Q: What does r²SCAN give for CsP$_4$F$_{13}$ (I$\bar{4}$)?
A: The hole mass (harmonic mean over directions) is 3.350 m_e.

Q: What does PBE+U give for CsMn$_3$P$_5$O$_{19}$ (Cm)?
A: The net moment is 0.3 μB per atom.

Task: estimate the PBE result for TaW$_3$ (Ama2) (+0.75% [001] uniaxial strain).
Answer: density of states within about 0.2 eV of the Fermi level 0.649 states/eV per atom, energy relative to the unstrained cell 0.585 meV/atom and uniaxial stress, positive in tension 1.644 GPa

Q: What does rigid-ion Morse (force field) give for ordered Ge$_{0.75}$Si$_{0.25}$O$_2$ (C2/m) (+1% [001] uniaxial strain)?
A: The energy relative to the unstrained cell is 0.968 meV/atom and the uniaxial stress, positive in tension is 3.374 GPa.

Task: estimate the PBEsol result for ordered Hf$_{0.5}$Zr$_{0.5}$Se$_2$ (P$\bar{4}$m2) (at 3 GPa).
Answer: volume 22 Å³ per atom

Q: What does r²SCAN give for AlSb (F-43m)?
A: The mean electronic relative permittivity is 10.21, the long-wavelength refractive index (mean over directions) is 3.195 and the birefringence (extraordinary less ordinary index) is 0.000.
In experiments on AlSb (F-43m), the electronic permittivity is 10.24 (cubic) and the refractive index is 3.4 (approximate).

Q: What does HSE06 give for PbGeSSe (Pmn2$_1$) ([001], [100] shear strain component = +3%)?
A: The theoretical smallest direct gap is 0.771 eV.

Task: estimate the PBE+D3(BJ) result for ordered W$_{0.5}$Mo$_{0.5}$S$_{0.75}$Se$_{1.25}$ (Pm) ((001) plane strained biaxially by +2.4%) (remark: doubtful).
Answer: mean electron mass 0.58 electron masses

Task: estimate the PBEsol result for ordered Hf$_{0.5}$Zr$_{0.5}$GeO$_4$ (C2/m) (+0.5% [010] uniaxial strain).
Answer: theoretical band gap 1.3 eV

Task: estimate the PBEsol result for ordered PtNiSi$_{0.5}$Ge$_{1.5}$ (Pm).
Answer: energy of formation -0.5 eV per atom

Task: estimate the PET-OMAD-S (machine-learned potential) result for ordered YIn$_{0.5}$Ga$_{0.5}$O$_3$ (R3) (at 8 GPa).
Answer: volume 12 Å³ per atom

Q: What does PET-OMat-S+D3(BJ) (machine-learned potential) give for BiSbSeTe$_2$ (Cm)?
A: The energy of formation is -0.2 eV per atom.

Task: estimate the Tersoff (force field) result for 2H-Si$_{0.5}$Ge$_{0.5}$ ((0001) plane strained biaxially by +1.2%).
Answer: lowest optical phonon at the zone centre (negative if imaginary) 123.1 cm⁻¹

Task: estimate the EAM (force field) result for PtFe (P4/mmm) (remark: doubtful: it relaxed to a cell whose proportions differ from the given one's by over 8%).
Answer: volume 13 Å³ per atom

Task: estimate the AM05 result for WMoSe4 (Pmmn) (-4.5% uniaxial strain along [001]).
Answer: theoretical smallest direct gap 0.945 eV
In the lab, unstrained WMoSe4 (alloy, P63/mmc) shows a smallest direct gap of 1.6 eV (80 K, reflectance).

Task: estimate the PBE+D3(BJ) result for NbMoReWS$_8$ (Pmm2) ((010) plane strained biaxially by -1%).
Answer: density of states within about 0.4 eV of the Fermi level 0.362 states/eV per atom, energy relative to the unstrained cell 2.742 meV/atom and mean in-plane stress, positive in tension -2.354 GPa

Task: estimate the PBEsol result for Ta$_2$Al$_3$C$_4$ (P6$_3$/mmc).
Answer: energy of formation -0.3 eV per atom

Q: What does r²SCAN give for SnO2 (P6222) (remark: doubtful: it includes the strain energy of another functional's geometry)?
A: The energy of formation is -1.4 eV per atom.
As measured, SnO2 (tetragonal, P42/mnm) has a formation enthalpy of -580.7 kJ/mol (298 K).

Q: What does PBEsol give for MnTe (Fm-3m) (no spin)?
A: The lattice constant a is 5.216 Å, the density is 8.543 g/cm³ and the mean distance to the nearest neighbour is 2.608 Å.
Experimentally, MnTe (hexagonal, P63/mmc) has a density of 6 g/cm³ (298 K).

Q: What does GFN1-xTB (tight binding) give for 3R-MoS2 (R3m) (+1% uniaxial strain along [0001]) (remark: doubtful: it relaxed to a cell whose proportions differ from the given one's by over 8%)?
A: The theoretical band gap is 1.1 eV.

Q: What does PBE give for Cd2SeTe (P3m1) (remark: without LO-TO splitting)?
A: The top optical phonon is 164 cm⁻¹.

Q: What does GFN1-xTB (tight binding) give for ordered Ge$_{0.6}$Si$_{0.4}$ (R3m) ((0001) plane strained biaxially by -1.6%)?
A: The energy relative to the unstrained cell is 6.094 meV/atom and the mean in-plane stress, positive in tension is -2.669 GPa.

Task: estimate the non-SCC DFTB+LJ (tight binding) result for hexagonal BN ([11$\bar{2}$0], [1$\bar{1}$00] shear strain component = +1.5%).
Answer: theoretical band gap 3.4 eV
Experiment gives unstrained BN (hexagonal, P63/mmc) a band gap of 6.4 eV (approximate).

Q: What does r²SCAN give for C14 Laves phase CaLi$_2$ (P6$_3$/mmc)?
A: The density of states within about 0.4 eV of the Fermi level is 0.647 states/eV per atom.

Q: What does PW91 give for GaNiO$_3$ (R$\bar{3}$) (remark: not the ground state; doubtful: the run may have ended in a false, metastable or unconverged electronic or spin state)?
A: The density of states within about 0.2 eV of the Fermi level is 0.725 states/eV per atom and the largest spin moment on one atom is 0.770 μB.

Q: What does AM05 give for Ga$_2$AlN$_3$ (Cm)?
A: The hole mass (harmonic mean over directions) is 0.516 m_e.

Q: What does PBEsol give for MoB4 (Immm) (+2% biaxial strain in the (001) plane)?
A: The density of states within about 0.2 eV of the Fermi level is 0.094 states/eV per atom, the energy relative to the unstrained cell is 13.04 meV/atom and the mean in-plane stress, positive in tension is 12.02 GPa.

Task: estimate the rVV10 result for Si.
Answer: volume 21 Å³ per atom
As measured, it has a volume of 20.02 Å³/atom (diffraction).

Task: estimate the PBE result for ordered Ba$_{0.5}$Sr$_{0.5}$HfO$_3$ (P4/mmm) ((001) plane strained biaxially by -0.8%).
Answer: lattice constant a 4.132 Å, lattice constant c 8.363 Å, density 7.882 g/cm³, mean distance to the nearest neighbour 2.240 Å, shortest distance from Hf to its first shell of neighbours 2.064 Å and longest distance from Hf to its first shell of neighbours 2.118 Å

Q: What does r²SCAN give for MoV3Se8 (C2/m)?
A: The density of states within about 0.4 eV of the Fermi level is 0.385 states/eV per atom, the spin polarisation near the Fermi level is 26.76 % and the largest spin moment on one atom is 1.633 μB.

Task: estimate the PBEsol result for Sc$_2$Ni$_2$SnS (R3m) ((0001) plane strained biaxially by +1%).
Answer: lattice constant a 4.203 Å, lattice constant c 20.07 Å, density 5.811 g/cm³, mean distance to the nearest neighbour 2.441 Å, shortest distance from S to its first shell of neighbours 2.324 Å and longest distance from S to its first shell of neighbours 2.978 Å

Q: What does PBEsol give for a two-dimensional crystal of ordered H$_2$Mg$_{0.5}$Cd$_{0.5}$O$_2$ (in-plane strain: +4%, biaxial) (remark: doubtful)?
A: The hole mass (harmonic mean over directions) is 1.131 m_e.